First-principles data

1. Ga2Al2SbAs3 (Fmm2), at a pressure of 1 GPa: PET-MAD-S 1.6 (machine-learned potential) volume 24.0 Å³ per atom
2. diamond cubic Si (Fd-3m): SCAN volume 20.1 Å³ per atom [measured: volume 20.02 Å³/atom (298 K, diffraction)]
3. Sr2TiNbO6 (P4/mmm): TPSS volume 12.7 Å³ per atom
4. wurtzite GaN (P63mc): PBE volume 11.8 Å³ per atom [measured: volume 11.52 Å³/atom (diffraction)]
5. TiNbRu2 (P4/mmm): PBEsol volume 14.7 Å³ per atom
6. TiSi4C5 (Imm2): PBEsol volume 10.8 Å³ per atom
7. Pb2SiN4 (Imma): PBEsol volume 12.9 Å³ per atom
8. K3P (P63/mmc): PBEsol volume 34.3 Å³ per atom
9. TiGe (F-43m): revPBE volume 25.8 Å³ per atom
10. sillimanite (Al2SiO5) (Pnma), +2% uniaxial strain along [001]: PBEsol volume 10.6 Å³ per atom [measured: unstrained Al2SiO5 (Pnma): volume 10.37 Å³/atom (diffraction)]
11. CuAu-I ordered InGaAs2, -1.5% [110] uniaxial strain: PBE+D3(BJ) volume 25.9 Å³ per atom
12. Co6GeSi (P4/mmm): PET-OMat-S (machine-learned potential) volume 11.0 Å³ per atom